DFT results

Compound  Space group  System  Functional  Remark  Result  measured
Mg2MnAu9  P4/mmm  neutral point defect N_i, 24-atom supercell, referenced to the pure elements  DFT-r2SCAN  -  formation energy E_f 2.52 eV  -
FeCo2Pt3Ni2  P4mm  -  DFT-r2SCAN  -  ΔEf -0.13 eV per atom  -
Hf10Ga6N  P-31m  -  MACE-MPA-0 (machine-learned potential)  -  ΔEf -0.66 eV per atom  -
Ga3B3NAs5  P2  neutral point defect Vac_B (next to 4 As), 24-atom supercell, referenced to the pure elements  DFT (LDA)  doubtful: it includes the strain energy of another functional's geometry  formation energy E_f -0.10 eV  -
Y2Pd4Ga3Ge  P-4m2  neutral Pd vacancy (site 3 of 3), 30-atom cell  DFT-PBEsol  -  D(E) averaged from about 0.4 eV below to about 0.4 eV above EF 0.521 states/eV per atom  -
TaNb2Mo3  Amm2  (010) surface, 9.6 Å film  MS-B86bl  doubtful: it includes the strain energy of another functional's geometry  E_surf 3.22 J/m^2  -
Ta5NbC3  P3m1  -  DFT-PBEsol  -  D(E) averaged from about 0.4 eV below to about 0.4 eV above EF 0.315 states/eV per atom  -
Zn2SnSiN4 (110)  Pmn21  film thickness 8.4 Å  DFT-PBEsol  -  electron affinity 4.19 eV  -
RhCo6Ni2Al3  Fmmm  neutral point defect N_i, calculated in a cell of 36 atoms  r2SCAN+rVV10  -  D(E) averaged from about 0.4 eV below to about 0.4 eV above EF 0.713 states/eV per atom; spin polarization near EF -52.63 %; net spin magnetisation per cell 33.55 μB; maximum site-projected spin moment 1.930 μB  -
PbFCl-type calcium hydride chloride  -  point defect Na_Ca, 1/8 substitution  DFT-r2SCAN  -  net spin magnetisation per cell 1 μB; maximum site-projected spin moment 0.124 μB  -
YScPd2Ga2  P-3m1  -  MS1  doubtful: it includes the strain energy of another functional's geometry  ΔEf -0.97 eV per atom  -
CeCr2CSi2  P4/mmm  neutral point defect C_i, 24-atom supercell, referenced to the pure elements  DFT-r2SCAN  doubtful: the cells may be in different spin or electronic states, so their differences needn't come from the stated change  formation energy E_f 2.13 eV  -
MoPt4 (100)  I4/m  film thickness 12.4 Å  DFT-PBEsol  -  calculated band gap Eg 0.00 eV  -
Ti3TaC2  P63/mmc  -  vdW-DF3-opt1  -  D(E) averaged from about 0.4 eV below to about 0.4 eV above EF 0.596 states/eV per atom  -
Rb2PdO2  Immm  -  SevenNet-0 (machine-learned potential)  -  ΔEf -0.95 eV per atom  -
MgTi2Pd9  P4/mmm  neutral point defect Vac_Ti, 48-atom supercell, referenced to the pure elements  r2SCAN+SOC  doubtful: it includes the strain energy of another functional's geometry  formation energy E_f 4.04 eV  -
InGa7Te3Se5  P3m1  point defect Sn_Ga (site 3 of 7), 1/21 substitution  r2SCAN+D3(BJ)-ATM  doubtful: it includes the strain energy of another functional's geometry  ΔE_sub 1.52 eV  -
Ti4Mo2Ge5  C2/c  point defect Al_Ge (next to 2 Ge, 4 Mo and 5 Ti), 1/20 substitution  DFT-r2SCAN  -  a 9.455 Å; lattice parameter b 16.83 Å; c lattice constant 5.188 Å; mean dopant–neighbour distance over the 11 closest atoms 2.781 Å; volume change per atom 0.201 %  -
CeCoGe3 (100)  I4mm  film thickness 4.3 Å  DFT-HSE06  -  work function φ 4.53 eV  -
YPt5AlGa  Fmm2  -  DFT-r2SCAN  -  calculated band gap Eg 0.00 eV  -
tungsten (W)  -  -  DFT-HSE06  -  D(E) averaged from about 0.4 eV below to about 0.4 eV above EF 0.319 states/eV per atom  -
LaIr2B2C (100)  I4/mmm  film thickness 5.8 Å  vdW-DF-cx  doubtful: it includes the strain energy of another functional's geometry  E_surf 2.57 J/m^2  -
rock-salt PbTe  Fm-3m  Zn substituting for Pb, 1 in 16  DFT-HSE06  doubtful: it includes the strain energy of another functional's geometry  ΔE_sub 0.50 eV  -
AlB2-type chromium diboride  -  -  r2SCAN+rVV10  -  D(E) averaged from about 0.4 eV below to about 0.4 eV above EF 0.397 states/eV per atom; spin polarization near EF 63.19 %; maximum site-projected spin moment 2.048 μB  ordered moment = 0.5 μB (hexagonal C32 (AlB2-type), single crystal, for Cr, neutron scattering)